δ2-molybdenum mononitride, +1.5% isotropic strain within the (0001) plane by SevenNet-0 (machine-learned potential) → V/N 10.4 Å³ per atom; vs experimental value: unstrained MoN (P63mc): volume 10.01 Å³/atom (diffraction)
Li2PbTiO4 (I-4m2), at 2 GPa by GGA-PBEsol → V/N 12.1 Å³ per atom
orthorhombic PbGe₉ (No. 44) by DFT-LDA → V/N 24.1 Å³ per atom
orthorhombic SnZnPAs (No. 24) by PET-MAD-S 1.6 (machine-learned potential) → V/N 23.9 Å³ per atom